First-principles data

Compound; Symmetry; Case; Method; Remark; Result; experiment
orthorhombic CuW; Cmme; -; DFT (LDA); -; electronic DOS g(EF) 0.528 states/eV per atom; -
tetragonal ordered Zn₀.₇₅Cd₀.₂₅Se; I-42m; -; PBE+D3(BJ); -; E_form -0.45 eV per atom; -
(010) monoclinic Te₂GeO₆ surface; P2₁/c; d_slab = 6.9 Å; DFT-PBEsol; -; valence band maximum below the vacuum level 6.67 eV; -
(110) rock salt NaH surface; -; d_slab = 8.5 Å; PET-OMat-S (machine-learned potential); -; surface energy per unit area 0.46 J m-2; -
(100) tetragonal GaMnGe surface; P4/nmm; d_slab = 5.9 Å; DFT-PBE; -; net spin moment 0.96 Bohr magnetons per atom; -
cubic PdS₂; -; point defect Cl_{S}, substituted fraction x = 1/16; RPBE; doubtful: it includes the strain energy of another functional's geometry; substitutional energy 0.51 eV; -
(001) rock salt ScP surface; Fm-3m; d_slab = 13.3 Å; DFT-PBE; -; electronic density of states near the Fermi level (within about 0.2 eV) 0.119 states/eV per atom; -
tetragonal AlRu₂Ta; P4/mmm; -; DFT (LDA); doubtful: the average over energy may be far from the value at the Fermi level itself, and can even change the other way; electronic density of states near the Fermi level (within about 0.4 eV) 0.249 states/eV per atom; -
cubic PdSi; P2₁3; -; DFT-r2SCAN; -; electronic density of states near the Fermi level (within about 0.4 eV) 0.356 states/eV per atom; -
Sn2Ge3S2Te3; Cm; (010) surface, 6.2 Å film; HSE06@PBE; -; CBM depth below vacuum 3.98 eV; -
rhombohedral ordered In₀.₅Ga₀.₅Te; R-3m; point defect v_{In}⁰, supercell size: 28 atoms, reference: pure elements; DFT (LDA); -; formation enthalpy 0.48 eV; -
wurtzite ZnS; -; -; WC; -; atomic volume 19.6 Å³/atom; volume = 19.81 Å³/atom (diffraction)